Simulation summary

PdNiV$_4$ (space group No. 65), biaxially strained by -1.5% in the (001) plane by HSE06 hybrid DFT (remark: without LO-TO splitting) => top optical phonon 333 cm-1
Ga$_2$Mo$_2$LaC (space group No. 123), lattice fixed to that of LaMo$_2$Si$_2$C by GGA-PBEsol (remark: without LO-TO splitting) => top optical phonon 588 cm-1
GaIn$_3$B$_2$As$_6$ (space group No. 156) by r2SCAN meta-GGA (remark: without LO-TO splitting) => top optical phonon 642 cm-1
MoMgN$_2$ (space group No. 194), (11$\bar{2}$0) plane strained biaxially by +2.4%, remaining dimensions unchanged by GGA-PBEsol (remark: without LO-TO splitting) => top optical phonon 737 cm-1
PdNiVTi$_5$ (space group No. 25), (100) plane strained biaxially by +4.5%, remaining dimensions unchanged by r2SCAN meta-GGA (remark: without LO-TO splitting) => top optical phonon 298 cm-1
SnGaSb (space group No. 164), +3% uniaxial strain parallel to [1$\bar{1}$00] by r2SCAN meta-GGA (remark: without LO-TO splitting) => top optical phonon 243 cm-1
VGaLi$_2$O$_4$ (space group No. 82) by MACE-MPA-0 (machine-learned potential) (remark: without LO-TO splitting) => top optical phonon 680 cm-1
Al2B3P4As (space group R3m) by r2SCAN meta-GGA (remark: without LO-TO splitting) => top optical phonon 761 cm-1
CsScSe2 (space group P-3m1) by PET-OMAD-S (machine-learned potential) (remark: without LO-TO splitting) => top optical phonon 272 cm-1
Ag$_3$PdHf$_2$ (space group No. 99) by GGA-PBEsol (remark: without LO-TO splitting) => top optical phonon 173 cm-1
Zn4SeS2Te (space group Cm), +2.4% uniaxial strain along [100] by PET-OMat-S (machine-learned potential) (remark: without LO-TO splitting) => top optical phonon 271 cm-1
LuAcTe$_3$ (space group No. 63) by MACE-MPA-0 (machine-learned potential) (remark: without LO-TO splitting) => top optical phonon 142 cm-1
VTaW$_2$C$_4$ (space group No. 166) by GGA-PBEsol (remark: without LO-TO splitting) => top optical phonon 705 cm-1
InCu$_4$Mn (space group No. 216) by PET-OMat-S (machine-learned potential) (remark: without LO-TO splitting) => top optical phonon 319 cm-1
MgKRbCl$_4$ (space group No. 107) by r2SCAN meta-GGA (remark: without LO-TO splitting) => top optical phonon 291 cm-1
MoTeS$_4$ (space group No. 10), biaxially strained by +2% in the (100) plane by r²SCAN+rVV10 (remark: without LO-TO splitting) => top optical phonon 304 cm-1
TaIrSi (space group F-43m) by BLYP (remark: without LO-TO splitting) => top optical phonon 255 cm-1
LaPdGaZn (space group R3m) by PET-OMAD-S (machine-learned potential) (remark: without LO-TO splitting) => top optical phonon 199 cm-1
B$_3$AlSb$_3$As (space group No. 38), external pressure of 1.5 GPa by GGA-PBEsol (remark: without LO-TO splitting) => top optical phonon 604 cm-1
InPt2Si2 (space group C2/m) by rev-vdW-DF2 (remark: without LO-TO splitting) => top optical phonon 411 cm-1
InCo$_2$Sc (space group No. 225) by SevenNet-l3i5 (machine-learned potential) (remark: without LO-TO splitting) => top optical phonon 184 cm-1
tetragonal InAgSe$_2$, biaxially strained by +0.5% in the (110) plane by r2SCAN meta-GGA (remark: without LO-TO splitting) => top optical phonon 205 cm-1; vs measured: unstrained InAgSe2 (I-42d): highest zone-centre phonon = 219 cm⁻¹ (single crystal, polarised far-infrared reflectivity at room temperature)
Pd4AuSn (space group C2/m), -1.5% uniaxial strain along [001] by HSE06 hybrid DFT (remark: without LO-TO splitting) => top optical phonon 199 cm-1
PdLaSi (space group No. 187), +2.4% uniaxial strain parallel to [1$\bar{1}$00] by GGA-PBEsol (remark: without LO-TO splitting) => top optical phonon 299 cm-1
Pt$_2$Mo (space group No. 71), -2% uniaxial strain parallel to [010] by r2SCAN meta-GGA (remark: without LO-TO splitting) => top optical phonon 185 cm-1
In2GaAlP4 (space group P-4m2, no. 115) by BEEF-vdW (remark: without LO-TO splitting) => top optical phonon 417 cm-1
hexagonal MoP, biaxially strained by +1.5% in the (11$\bar{2}$0) plane by GGA-PBEsol (remark: without LO-TO splitting) => top optical phonon 399 cm-1; vs measured: unstrained MoP (P-6m2): highest zone-centre phonon = 409 cm⁻¹ (single crystal, Raman at room temperature)
PbCa$_3$F$_8$ (space group No. 221), biaxially strained by +0.8% in the (001) plane by r2SCAN meta-GGA (remark: without LO-TO splitting) => top optical phonon 392 cm-1
CNH$_6$F (space group No. 160), (0001) plane strained biaxially by +1.5%, remaining dimensions unchanged by rVV10 (remark: without LO-TO splitting) => top optical phonon 3047 cm-1
Cs$_2$HOCl (space group No. 11) by r2SCAN meta-GGA (remark: without LO-TO splitting) => top optical phonon 3764 cm-1
VLiTe$_2$ (space group No. 194), biaxially strained by +2% in the (0001) plane by HSE06 hybrid DFT (remark: without LO-TO splitting) => top optical phonon 336 cm-1
Ru$_2$HfZr (space group No. 123) by GGA-PBEsol (remark: without LO-TO splitting) => top optical phonon 252 cm-1